Simulation summary

Compound	Space group	Case	lab value	Functional	Remark	Result
Ge2ZrTiO6	R3m	-1.2% uniaxial strain along [0001]	-	SevenNet-0 (machine-learned potential)	-	strain energy 0.579 meV atom⁻¹; axial stress under uniaxial loading (tensile positive) -1.131 GPa
ReSTe	P-6m2	-	ReSTe (F-43m): volume 21.19 Å³/atom (diffraction)	PBE+D3(BJ)	-	V/N 20.1 A^3/atom
murdochite-type Ni6MnO8	Fm-3m	-0.5% uniaxial strain along [110]	-	MACE-MPA-0 (machine-learned potential)	not the ground state	strain energy 0.196 meV atom⁻¹; axial stress under uniaxial loading (tensile positive) -1.207 GPa
Cu-Ag-Sn compound Cu3Ag3Sn2	Pmm2	(001) biaxial strain, ε = +2%	-	DFT (PBEsol)	-	a-axis lattice constant 4.564 Å; b 5.925 Å; c lattice constant 4.847 Å; crystallographic density D_x 9.523 g/cm³; mean nearest-neighbour (NN) spacing 2.757 Å; smallest first-neighbour distance of silver 2.778 Å
Cs2GeI6	Fm-3m	-	-	DFT (PBE)	-	V/N 45.9 A^3/atom
CdSeTeZn	P3m1	(0001) biaxial strain, ε = +1%	-	PET-OMat-S (machine-learned potential)	-	strain energy 1.344 meV atom⁻¹; avg. in-plane stress (+ = tension) 0.717 GPa
O4SiZr	P2/c	under an applied pressure of 6 GPa	-	DFT (PBE)	-	first-shell O bond distance (max.) 1.784 Å; (V − V_0)/V_0 -3.432 %
copper cadmium arsenide CuCd4As3	P-6m2	under an applied pressure of 2 GPa	-	SCAN	-	calculated bandgap 0.00 eV
ScY2O4Cl	P4/mmm	-	-	SevenNet-0 (machine-learned potential)	-	formation energy per atom -3.16 eV atom⁻¹
AgF2H	R-3m	-	-	r2SCAN meta-GGA	-	bulk modulus B 45 GPa
Fe-Co-Pt compound FeCo2Pt	Cm	under uniaxial strain of +0.75% in the [001] direction	-	DFT (PBE)	-	magnetic moment per atom 1.61 Bohr magnetons per atom
HfWAl	P-6m2	-	-	r2SCAN meta-GGA	-	V/N 17.6 A^3/atom
rutile GeO2	-	-	optical gap 5.35 eV (rutile, direct-allowed transition)	DFT (PBEsol)	doubtful	calculated minimum vertical band gap 1.576 eV
lonsdaleite Ge	-	(0001) biaxial strain, ε = -0.75%	unstrained Ge (Fd-3m): volume 22.64 Å³/atom (298 K, diffraction)	Tersoff (force field)	-	V/N 22.4 A^3/atom
PtNiSi2	Pmc21	-3% uniaxial strain along [001]	-	PET-OMAD-S (machine-learned potential)	-	strain energy 7.084 meV atom⁻¹; axial stress under uniaxial loading (tensile positive) -5.918 GPa
yttrium scandium aluminum nitride YScAlN3	P3m1	-	-	r²SCAN+D3(BJ)	-	formation energy per atom -1.77 eV atom⁻¹